Simulation summary

MgPd2Al in Fm-3m was studied in PET-OMAD-S (machine-learned potential) (remark: without LO-TO splitting), where its maximum zone-center phonon frequency (no LO-TO splitting) equals 305 cm-1.

CuCoP in P4/nmm was studied in PET-OMat-S (machine-learned potential) (remark: without LO-TO splitting), where its maximum zone-center phonon frequency (no LO-TO splitting) equals 417 cm-1.

When unstrained Li2O (antifluorite, Fm-3m) is measured, the highest zone-centre phonon is 520 cm⁻¹ (powder, Raman spectroscopy). lithium oxide in No. 225 (uniaxial strain ε = -1% along [001]) was studied in PBEsol (remark: without LO-TO splitting), where its maximum zone-center phonon frequency (no LO-TO splitting) equals 553 cm-1.

When unstrained ZrS2 (1T trigonal, P-3m1) is measured, the highest zone-centre phonon is 334 cm⁻¹ (300 K, micro-Raman spectroscopy). zirconium disulfide in No. 186 (-1.5% equibiaxial strain in (0001)) was studied in r2SCAN+D3(BJ) (remark: without LO-TO splitting), where its maximum zone-center phonon frequency (no LO-TO splitting) equals 366 cm-1.

Al4Se3S2 in C2/m was studied in r²SCAN (remark: without LO-TO splitting), where its maximum zone-center phonon frequency (no LO-TO splitting) equals 365 cm-1.

Within PBEsol, RbNaZnS<sub>2</sub> in No. 15 (shear strain of +5.4% between the [010] and [100] directions) (remark: without LO-TO splitting) is found to have a maximum zone-center phonon frequency (no LO-TO splitting) of 330 cm-1.

Within r²SCAN, InScMo<sub>2</sub>O<sub>8</sub> in No. 164 (in the unit cell of InAlMo<sub>2</sub>O<sub>8</sub>) (remark: without LO-TO splitting) is found to have a maximum zone-center phonon frequency (no LO-TO splitting) of 1036 cm-1.

GaAl<sub>3</sub>N<sub>3</sub>P in No. 156 was studied in rVV10 (remark: without LO-TO splitting), where its maximum zone-center phonon frequency (no LO-TO splitting) equals 767 cm-1.